DFT results

Formula  Symmetry  expt.  Method  Bulk modulus B0 [GPa]
V3C2  R-3c  -  PBEsol  278
Sc2Os  Pnma  -  r2SCAN  113
Cu₂In₄NiSn₂  P3̄m1, trigonal  -  PBEsol  77
GdMg₂Mo₆NaO₁₆  P3m1, trigonal  -  r2SCAN+U  166
In₂O₇Rh₂  Fd3̄m, cubic  -  r2SCAN  216
Cd₃GeNi₂  Fd3̄m, cubic  -  r2SCAN+rVV10  122
LaNaO₇Ta₂  P4₁22, tetragonal  -  r2SCAN  161
MgCuAs  F-43m  -  r2SCAN  87
Cs₂Ge₁₆Li₄P₂₄Si₈Sr  P4/m, tetragonal  -  r2SCAN+rVV10  32
Al24SnGe4TcO48  Cm  -  r2SCAN  187
As₂CdN₂Th₂Zn  Pccm, orthorhombic  -  r2SCAN+rVV10  84
Sc6Ni16Si7  Fm-3m  -  r2SCAN  176
Cu₃As (tricopper arsenide)  I4̄3d, cubic  -  r2SCAN  113
Y₇CmB₁₆  P6/mmm, hexagonal  -  r2SCAN  165
Ti₃N₄ (titanium(IV) nitride)  Pm3̄m, cubic  Ti3N4 (I-43d): bulk modulus 290 GPa (X-ray P-V equation of state in a diamond anvil cell)  r2SCAN  269
Lu₃Ni₂₅  P3m1, trigonal  -  r2SCAN  175